Calculated properties

According to HSE06, triclinic Cu2InAlSeS3 (space group P1, #1) has a calculated smallest direct gap of 1.925 eV and a hole mass (harmonic mean over directions) of 0.544 m_e. At the r²SCAN+D3(BJ) level, stibnite (antimony(III) sulfide) shows a calculated smallest direct gap of 1.625 eV. In the lab, it shows a smallest direct gap of 1.72 eV (single crystal, direct, optical absorption). According to LC-ωPBE, Cs4Br3I (space group Cmmm) has a calculated smallest direct gap of 9.945 eV, a shear modulus (Hill average) of 4.94 GPa, a Young's modulus (Hill average) of 12.78 GPa, a Poisson's ratio (Hill average) of 0.295, a longitudinal speed of sound in a polycrystal of 2.167 km/s and a transverse speed of sound in a polycrystal of 1.169 km/s. According to DD-r²SCANH, CuAu-ordered Ga0.5Al0.5As (space group P-4m2, #115) (-1.5% biaxial strain parallel to (100)) has a calculated smallest direct gap of 1.892 eV. At the HSE06 level, cubic Ag3PS4 (silver tetrathiophosphate) (space group P-43m, #215) shows a calculated smallest direct gap of 1.963 eV, a hole mass (harmonic mean over directions) of 0.733 m_e, a shear modulus (Hill average) of 14.04 GPa, a Young's modulus (Hill average) of 38.59 GPa, an elastic constant C11 of 67.20 GPa and an elastic constant C12 of 43.12 GPa. Experimentally, Ag3PS4 (Pmn21) has a band gap of 2.43 eV (powder, diffuse reflectance). At the HSE06 level, LaLuO3 (space group Pnma) shows a calculated smallest direct gap of 6.361 eV. Experimentally, LaLuO3 (Pnma) has an optical gap of 5.6 eV (at an unstated temperature, on a single crystal). According to HSE06, rhombohedral CsBiS2 (space group R3m, #160) has a calculated smallest direct gap of 2.289 eV and a hole mass (harmonic mean over directions) of 1.520 m_e. In the lab, CsBiS2 (β, CsSbS2 type, P21/c) shows a band gap of 1.43 eV. According to DSH, Rb2LiYI6 (space group Fm-3m) has a calculated smallest direct gap of 5.341 eV. At the HSE06 level, β-NaFeO2-type magnesium silicon nitride (+1.6% biaxial (001) strain at constant perpendicular cell length) shows a calculated smallest direct gap of 5.674 eV. Experimentally, MgSiN2 (Pna21) has a smallest direct gap of 6.35 eV (film, optical transmittance). According to DD-r²SCANH, Pb3Bi2Se6 (space group R-3m) has a calculated smallest direct gap of 0.940 eV. According to DD-r²SCANH, rhombohedral GaBiSbInO6 (space group R3, #146) (at 2 gigapascals) has a calculated smallest direct gap of 4.961 eV. According to AM05, tetragonal rutile stannic oxide (at 4.5 gigapascals) has a calculated smallest direct gap of 1.167 eV. As measured, SnO2 (P42/mnm) has a band gap of 3.5 eV (n-type electrode). At the HSE06 level, monoclinic ordered Hf0.75Ti0.25O2 (space group C2/m, #12) (fixed Hf3ZrO8 cell) shows a calculated smallest direct gap of 4.023 eV. At the optPBE-vdW level, Cd3ZnSe4 (space group I-42m) shows a calculated smallest direct gap of 0.519 eV. According to N12, Al3As2Bi (space group Imm2) (on the lattice of Al3As2Sb) has a calculated smallest direct gap of 0.554 eV. At the r2SCAN level, orthorhombic Cl3F (space group Cmc2_1, #36) (at 8 gigapascals) shows a calculated smallest direct gap of 2.815 eV. At the MS-B86bl level, orthorhombic In3P2As (space group Pmn2_1, #31) shows a calculated smallest direct gap of 0.429 eV. At the LDA level, rhombohedral aluminium carbide (space group R-3m, #166) (-0.75% biaxial strain parallel to (11-20)) shows a calculated smallest direct gap of 1.968 eV. At the r²SCAN0 level, orthorhombic NaAuS (space group Cmcm, #63) shows a calculated smallest direct gap of 4.244 eV. At the PBEsol level, trigonal SrCd2F6 (space group P-31m, #162) shows a calculated smallest direct gap of 4.268 eV. At the LDA level, tetragonal ordered Hg0.25Mg0.75S (space group P-4m2, #115) shows a calculated smallest direct gap of 1.811 eV. At the LDA level, CsRbCa2Bi2 (space group P4mm) shows a calculated smallest direct gap of 0.963 eV. At the evGW0@r²SCAN level, NaHgSbSe4 (space group I-4) shows a calculated smallest direct gap of 2.565 eV. According to HSE06, CdInPS (space group R3m) (+2.4% uniaxial strain along [0001], other dimensions held) has a calculated smallest direct gap of 1.389 eV. According to evGW0@r²SCAN, hexagonal CaZnOTe (space group P6_3mc, #186) (fixed SrZnOTe cell) has a calculated smallest direct gap of 2.912 eV. At the DD-RSH-CAM+SOC level, rhombohedral Sb4SSe3Te2 (space group R3m, #160) shows a calculated smallest direct gap of 0.352 eV. At the HSE03 level, monoclinic InGa3P2As2 (space group Pm, #6) (fixed InGa3P2Sb2 cell) shows a calculated smallest direct gap of 0.272 eV. At the revPBE0 level, orthorhombic HgCdSeTe (space group I2_12_12_1, #24) shows a calculated smallest direct gap of 1.212 eV. According to AM05, monoclinic ordered Al1.5Ga0.5O3 (space group Pc, #7) (uniaxially strained by +1% along [010]) has a calculated smallest direct gap of 4.549 eV. Measurements on Al1.5Ga0.5O3 (alloy, R-3c) find a band gap of 7.88 eV (film, XPS energy-loss onset). At the DD-RSH-CAM level, tetragonal Ga4Al2P3As3 (space group P-4m2, #115) (+4.5% strain along the [100] axis, no transverse cell relaxation) shows a calculated smallest direct gap of 1.734 eV. At the HISS level, SnGeO2 (space group P4/nmm) (+1% uniaxial strain along [100]) shows a calculated smallest direct gap of 2.969 eV. According to PBEsol, cubic K2Te (potassium telluride) (space group Fm-3m, #225) (+4.5% strain along the [001] axis, no transverse cell relaxation) has a calculated smallest direct gap of 2.081 eV.